Computed values

Formula & Symmetry & System & Theory & Remark & Result & measured \\
\hline
Mg₂Zn₃Al & R3̄m & - & r²SCAN & - & lattice parameter along the a axis 5.208 Å; unit-cell parameter c 12.77 Å; density 4.513 g cm⁻³; average distance from each atom to its closest neighbor 2.754 Å & - \\
WMo4 & C2/m & - & r²SCAN & - & lattice parameter along the a axis 13.01 Å; unit-cell edge length b 4.457 Å; unit-cell parameter c 2.734 Å; density 12.01 g cm⁻³; average distance from each atom to its closest neighbor 2.730 Å; conventional-cell β 98.03 ° & - \\
tetragonal PbTiO3 & P4mm & - & r²SCAN & - & lattice parameter along the a axis 3.842 Å; density 7.600 g cm⁻³; average distance from each atom to its closest neighbor 1.982 Å; mean interatomic distance between lead and its 8 nearest neighbouring atoms 2.644 Å & a = 3.902, c = 4.147 Å (tetragonal), density 7.82 g/cm³ (macedonite, tetragonal perovskite) \\
Ag₂GeTe₂S & Cmc2₁ & 3 GPa & r²SCAN & - & lattice parameter along the a axis 12.88 Å; unit-cell edge length b 7.291 Å; unit-cell parameter c 6.742 Å; density 6.040 g cm⁻³; average distance from each atom to its closest neighbor 2.430 Å; shortest bond length from Ge to its first coordination sphere 2.289 Å & - \\
RbNaTeBr₆ & P312 & - & r²SCAN & - & lattice parameter along the a axis 7.392 Å; unit-cell parameter c 7.426 Å; density 3.381 g cm⁻³; average distance from each atom to its closest neighbor 2.833 Å & - \\
Ta₂MoN₃ & R32 & - & r²SCAN & - & lattice parameter along the a axis 5.058 Å; unit-cell parameter c 8.567 Å; density 13.12 g cm⁻³; average distance from each atom to its closest neighbor 2.201 Å; shortest bond length from N to its first coordination sphere 2.198 Å; largest N–ligand distance in the first coordination shell 2.218 Å & - \\
MnPtO₄ & P1̄ & - & rVV10 & - & lattice parameter along the a axis 3.040 Å; unit-cell edge length b 5.234 Å; unit-cell parameter c 5.254 Å; density 7.614 g cm⁻³; average distance from each atom to its closest neighbor 1.959 Å & - \\
Sc₂GaN₃ & P3̄m1 & - & GGA-PBEsol & - & lattice parameter along the a axis 3.128 Å; unit-cell parameter c 7.503 Å; density 5.267 g cm⁻³; average distance from each atom to its closest neighbor 2.185 Å & - \\
Ga₃AlAs₂Sb₂ & Pmm2 & -0.8% (100) biaxial strain & HSE & - & lattice parameter along the a axis 4.204 Å; unit-cell edge length b 4.153 Å; unit-cell parameter c 11.73 Å; density 5.104 g cm⁻³; average distance from each atom to its closest neighbor 2.523 Å; shortest bond length from Al to its first coordination sphere 2.494 Å & - \\
InGa5Sb6 & R3 & +1% biaxial strain in the (0001) plane & r²SCAN & - & lattice parameter along the a axis 7.645 Å; unit-cell parameter c 21.55 Å; density 5.453 g cm⁻³; average distance from each atom to its closest neighbor 2.681 Å; shortest bond length from In to its first coordination sphere 2.809 Å; largest In–ligand distance in the first coordination shell 2.819 Å & - \\
TaAl & Cmmm & - & r²SCAN & - & lattice parameter along the a axis 3.784 Å; unit-cell edge length b 4.168 Å; unit-cell parameter c 4.195 Å; density 10.44 g cm⁻³; average distance from each atom to its closest neighbor 2.815 Å & - \\
lead bismuth oxyiodide (PbBiO₂I) & I4mm & - & HSE & - & lattice parameter along the a axis 4.016 Å; unit-cell parameter c 14.01 Å; density 8.456 g cm⁻³; average distance from each atom to its closest neighbor 2.562 Å & - \\
W₃Rh₅ & Amm2 & - & r²SCAN & - & lattice parameter along the a axis 4.390 Å; unit-cell edge length b 5.466 Å; unit-cell parameter c 9.567 Å; density 15.42 g cm⁻³; average distance from each atom to its closest neighbor 2.696 Å; shortest bond length from W to its first coordination sphere 2.691 Å & - \\
YCu₄Zn₂ & I4/mmm & - & r²SCAN & - & lattice parameter along the a axis 6.392 Å; unit-cell parameter c 4.946 Å; density 7.788 g cm⁻³; average distance from each atom to its closest neighbor 2.494 Å; mean interatomic distance between copper and its 11 nearest neighbouring atoms 2.692 Å & - \\
LaLu₃O₆ & Pmn2₁ & +1% (100) biaxial strain & r²SCAN & - & lattice parameter along the a axis 3.281 Å; unit-cell edge length b 6.025 Å; unit-cell parameter c 13.29 Å; density 9.607 g cm⁻³; average distance from each atom to its closest neighbor 2.266 Å; shortest bond length from O to its first coordination sphere 2.165 Å & - \\
TiVGe & P4/nmm & - & GGA-PBEsol & - & lattice parameter along the a axis 3.543 Å; unit-cell parameter c 6.998 Å; density 6.482 g cm⁻³; average distance from each atom to its closest neighbor 2.555 Å; mean interatomic distance between vanadium and its 8 nearest neighbouring atoms 2.534 Å & - \\
Ti₂Si₃C₅ & P3m1 & - & r²SCAN & - & lattice parameter along the a axis 3.176 Å; unit-cell parameter c 13.06 Å; density 3.493 g cm⁻³; average distance from each atom to its closest neighbor 1.921 Å & - \\
SnGe & R-3m & -1% biaxial strain in the (0001) plane & r²SCAN & - & lattice parameter along the a axis 4.291 Å; unit-cell parameter c 21.61 Å; density 5.532 g cm⁻³; average distance from each atom to its closest neighbor 2.615 Å; shortest bond length from Sn to its first coordination sphere 2.648 Å; largest Sn–ligand distance in the first coordination shell 2.744 Å & - \\
ScAl₂CNO & R3̄m & uniaxial [112̄0] strain of +1.5% & r²SCAN & - & lattice parameter along the a axis 3.232 Å; unit-cell parameter c 44.22 Å; density 3.481 g cm⁻³; average distance from each atom to its closest neighbor 1.965 Å; shortest bond length from O to its first coordination sphere 1.852 Å; largest O–ligand distance in the first coordination shell 1.852 Å & - \\
iron(III) tantalate (FeTaO₄) & I4̄m2 & - & HSE & - & lattice parameter along the a axis 5.449 Å; unit-cell edge length b 5.449 Å; unit-cell parameter c 9.958 Å; density 6.758 g cm⁻³; average distance from each atom to its closest neighbor 1.974 Å; shortest bond length from Ta to its first coordination sphere 1.963 Å & - \\
titanium disilicide (TiSi₂) & P2₁/m & - & r²SCAN & - & lattice parameter along the a axis 3.529 Å; unit-cell edge length b 3.563 Å; unit-cell parameter c 6.985 Å; density 4.066 g cm⁻³; average distance from each atom to its closest neighbor 2.489 Å; mean interatomic distance between titanium and its 10 nearest neighbouring atoms 2.658 Å & TiSi2 (C54, Fddd): density 4.04 g/cm³ \\
HfPd2Cu & I4/mmm & - & r²SCAN & - & lattice parameter along the a axis 3.962 Å; unit-cell parameter c 7.776 Å; density 12.38 g cm⁻³; average distance from each atom to its closest neighbor 2.775 Å & - \\
Ga₃B₄P₇ & I4̄m2 & - & HSE & - & lattice parameter along the a axis 3.438 Å; unit-cell parameter c 35.53 Å; density 3.711 g cm⁻³; average distance from each atom to its closest neighbor 2.087 Å; shortest bond length from P to its first coordination sphere 2.030 Å; largest P–ligand distance in the first coordination shell 2.290 Å & - \\
MgZnTe2 & Pmc21 & - & r²SCAN & - & lattice parameter along the a axis 4.427 Å; unit-cell edge length b 7.727 Å; unit-cell parameter c 7.294 Å; density 4.591 g cm⁻³; average distance from each atom to its closest neighbor 2.688 Å; shortest bond length from Mg to its first coordination sphere 2.777 Å & - \\
beta-titanium tribromide & P6₃/mcm & 1 GPa & r2SCAN+D3(BJ) & - & lattice parameter along the a axis 6.451 Å; unit-cell parameter c 5.860 Å; density 4.522 g cm⁻³; average distance from each atom to its closest neighbor 2.548 Å; shortest bond length from Br to its first coordination sphere 2.548 Å; largest Br–ligand distance in the first coordination shell 2.548 Å & TiBr3 (P63/mcm) at ambient pressure: a = 6.595, c = 6.095 Å (powder); TiBr3 (phase not stated) at ambient pressure: density 4.4 g/cm³ \\
Ti₂Co & I4/mmm & 8 GPa & r²SCAN & - & lattice parameter along the a axis 2.954 Å; unit-cell parameter c 9.426 Å; density 6.246 g cm⁻³; average distance from each atom to its closest neighbor 2.551 Å; shortest bond length from Co to its first coordination sphere 2.551 Å; largest Co–ligand distance in the first coordination shell 2.551 Å & - \\
BaSrAsI & R3m & -1.6% biaxial strain in the (11-20) plane & HSE & - & lattice parameter along the a axis 4.681 Å; unit-cell parameter c 23.94 Å; density 4.620 g cm⁻³; average distance from each atom to its closest neighbor 3.218 Å; shortest bond length from I to its first coordination sphere 3.504 Å; largest I–ligand distance in the first coordination shell 3.701 Å & - \\
K₂CuAuO₄ & Amm2 & - & HSE & doubtful: two programs disagree under PBEsol & lattice parameter along the a axis 5.704 Å; unit-cell edge length b 4.465 Å & - \\
ordered BaS₀.₅Te₀.₅ & R3̄m & - & r²SCAN & - & lattice parameter along the a axis 4.751 Å; unit-cell parameter c 23.46 Å; density 4.719 g cm⁻³; average distance from each atom to its closest neighbor 3.320 Å; shortest distance between barium and a neighbouring atom 3.268 Å & - \\
EuGe2-type barium disilicide & - & 0.5 GPa & r²SCAN & - & lattice parameter along the a axis 4.044 Å; unit-cell parameter c 5.354 Å; density 4.237 g cm⁻³; average distance from each atom to its closest neighbor 2.722 Å; shortest bond length from Ba to its first coordination sphere 3.303 Å; largest Ba–ligand distance in the first coordination shell 3.303 Å & BaSi2 (P-3m1) at ambient pressure: a = 4.065, c = 5.347 Å (polycrystal, powder XRD); BaSi2 (high-pressure form, EuGe2 type, P-3m1): density 4.26 g/cm³ \\
Ba₂BiTaO₆ & C2/m & uniaxial [001] strain of -1% & r²SCAN & - & lattice parameter along the a axis 10.44 Å; unit-cell edge length b 6.074 Å; unit-cell parameter c 6.048 Å; density 8.033 g cm⁻³; average distance from each atom to its closest neighbor 2.166 Å; shortest bond length from O to its first coordination sphere 1.992 Å & - \\
SrIrZn₂ & R3m & -3% (0001) biaxial strain & r²SCAN & - & lattice parameter along the a axis 4.226 Å; unit-cell parameter c 16.44 Å; density 8.045 g cm⁻³; average distance from each atom to its closest neighbor 2.647 Å; shortest bond length from Sr to its first coordination sphere 3.133 Å; largest Sr–ligand distance in the first coordination shell 3.385 Å & - \\